DFT results

Crystal & Space group & System & lab value & Functional & Remark & Result \\
\hline
ZnSiN2 & P3m1 & (0001) biaxial strain, ε = +0.75% & - & GW (G₀W₀@PBE) & - & computed band gap 1.89 eV \\
NbMoCN & R3m & - & - & DFT-LDA & - & density of states within about 0.2 eV of the Fermi level 0.387 states/eV per atom; mean Fermi velocity 5.236 10⁵ m/s \\
Zr2S3Se & - & 2D sheet & - & rSCAN & - & electron affinity 5.36 eV \\
Co3In2Te2 & R-3m & collinear AFM, moments changing sign from one (0001) plane to the next & - & GGA-PBEsol & - & lattice constant a 5.402 Å; lattice constant c 15.04 Å; density 8.668 g/cm³; mean distance to the nearest neighbour 2.529 Å \\
C15 NaAu2 & - & (001) biaxial strain, ε = -1% & - & GGA-PBEsol & without LO-TO splitting & top optical phonon 227 cm⁻¹ \\
MnSe & - & 2D sheet, at the lattice parameters of FeSe & - & GGA-PBE & - & net moment 0.71 μB per atom \\
TiTa2W2Cr & C2/m & uniaxial strain ∥ [100]: +2.4% & - & GGA-PBEsol & - & longest distance from Ti to its first shell of neighbours 2.592 Å; mean transverse strain -0.728 % \\
InGaN2 & P6_3mc & under 6 GPa & - & SevenNet-0 (machine-learned potential) & - & volume 12.6 Å³ per atom \\
ScYO3 & R-3c & - & ScYO3 (perovskite, Pnma): density = 4.931 g/cm³ (from unit-cell volume) & GGA-PBE & - & lattice constant a 5.746 Å; lattice constant c 15.03 Å; density 4.216 g/cm³; mean distance to the nearest neighbour 2.030 Å; shortest distance from O to its first shell of neighbours 1.971 Å; longest distance from O to its first shell of neighbours 1.971 Å \\
LiPd & P-6m2 & - & - & GGA-PBEsol & - & resistivity times mean free path, ρλ (in the basal plane) 7.628 10⁻¹⁶ Ω m²; resistivity times mean free path, ρλ (along c) 31.78 10⁻¹⁶ Ω m² \\
InSn2NbO6 & P4/mmm & - & - & GGA-PBEsol & - & lowest optical phonon at the zone centre (negative if imaginary) -242.7 cm⁻¹ \\
Pb3SSe2 & I4/mmm & - & - & r2SCAN+rVV10 & doubtful: it includes the strain energy of another functional's geometry & energy of formation -0.70 eV per atom \\
HfZr2TiO8 & Amm2 & - & - & DFT-LDA & - & computed band gap 2.70 eV \\
Li3FeN2 & Ibam & [001], [100] shear strain component = +3.6% & - & GGA-PBE & - & density of states within about 0.4 eV of the Fermi level 0.355 states/eV per atom; spin polarisation near the Fermi level -40.14 %; largest spin moment on one atom 0.803 μB; energy relative to the unstrained cell 1.916 meV/atom; shear stress 1.929 GPa \\
SiO2 & Ima2 & (001) biaxial strain, ε = -1.2% & - & non-SCC DFTB (tight binding) & - & energy relative to the unstrained cell 2.003 meV/atom; mean in-plane stress, positive in tension -1.597 GPa \\
MgZn4O5 & R-3m & -0.5% biaxial strain in the (0001) plane & - & r²SCAN & - & volume 9.6 Å³ per atom \\
InGaAsSb & R3m & - & - & HSE & - & computed band gap 0.51 eV \\
Hf3N4 & I-43d & - & - & GGA-PBE & - & energy of formation -1.66 eV per atom \\
HfZr3S8 & P-4m2 & - & - & SevenNet-0 (machine-learned potential) & - & volume 20.7 Å³ per atom \\
ScInAlN3 & Cm & - & - & GGA-PBEsol & - & shortest distance from N to its first shell of neighbours 2.003 Å; longest distance from N to its first shell of neighbours 2.362 Å \\
Pb5Si2C3 & Cm & - & - & DFT-LDA & doubtful: it includes the strain energy of another functional's geometry & energy of formation 0.84 eV per atom \\
WMoTe4 & - & sheet, +6% uniaxial strain along a shortest lattice vector & - & Stillinger-Weber (force field) & - & energy relative to the unstrained cell 31.38 meV/atom; uniaxial stress, positive in tension 4.399 N/m \\
NaCl-type MgTe & - & - & MgTe (F-43m): band gap = 3.5 eV (quoted in the Experimental column of Table 1) & GW (G₀W₀@PBE) & - & computed smallest direct gap 3.042 eV \\
Mg5SSe3Te & Imm2 & - & - & r²SCAN & - & mean electron mass 0.25 electron masses \\
SnScSbSe4 & - & 2D sheet & - & WC & - & computed band gap 0.85 eV \\
NaLaSn2O6 & Fm-3m & - & - & r²SCAN & - & mean electron mass 0.24 electron masses \\
BaSi2 & P6/mmm & under 2 GPa & - & GGA-PBEsol & - & lowest optical phonon at the zone centre (negative if imaginary) -80.75 cm⁻¹ \\
FeSi-type RuSi & P213 & +1.5% biaxial strain in the (001) plane, other dimensions held & - & GGA-PBEsol & - & energy relative to the unstrained cell 8.719 meV/atom; mean in-plane stress, positive in tension 6.931 GPa \\
Cs2AgGaCl6 & P-3m1 & +2.4% uniaxial strain along [0001] & - & PBE+D3(BJ) & - & computed smallest direct gap 2.454 eV \\
CaMgFeH6 & F-43m & - & - & DFT-LDA & - & Poisson's ratio (Hill average) 0.213; longitudinal speed of sound in a polycrystal 7.126 km/s; transverse speed of sound in a polycrystal 4.302 km/s; elastic Debye temperature 711.7 K \\
In2PAs & P-4m2 & - & - & r²SCAN & - & volume 27.1 Å³ per atom \\
TlGaTe2 & R-3m & - & - & SCAN & - & density of states within about 0.2 eV of the Fermi level 0.221 states/eV per atom \\